Calculated properties

compound, space group, case, method, remark, result, experimental value
CsSnClIBr, P4/mmm, 1 + 1 superlattice, MS2, doubtful: the gap is so narrow that the bands may be inverted, hole effective mass (harmonic mean over directions) 0.034 m0, -
ordered Al0.5Ga0.5N, Pmc21, 1:1 superlattice, PBE, -, calculated electronic band gap 2.84 eV, -
CoPd, P-6m2, 1:1 superlattice, PBE, -, atomic volume 13.4 Å3/atom, -
Co6AgIr, P-3m1, 2:2 superlattice, PBE, -, density of states within about 0.4 eV of the Fermi energy 1.097 states/eV per atom; spin polarisation near the Fermi level -45.60 %; max. atomic spin moment m_s 1.727 μB, -
GaSb, -, -, PET-MAD-S 1.6 (machine-learned potential), -, empirically predicted hardness H_V 4.339 GPa; polycrystalline longitudinal sound velocity 3.976 km/s; transverse acoustic velocity v_T in polycrystalline form 2.286 km/s; elastic Debye temperature θ_D 246.3 K, "Knoop hardness 4.41 GPa, longitudinal speed of sound 4.3 km/s, transverse speed of sound 2.52 km/s, Debye temperature 266 K (referred to 0 K)"
K2PtSeS, Pmmm, 1:1 superlattice, PBE, -, hole effective mass (harmonic mean over directions) 1.591 m0, -
TaMoS4, P-6m2, -, SCAN, doubtful, density of states within about 0.4 eV of the Fermi energy 0.318 states/eV per atom, -
InGa2AsSb2, P3m1, -, PET-MAD-S 1.6 (machine-learned potential), -, formation energy -0.29 eV/atom, -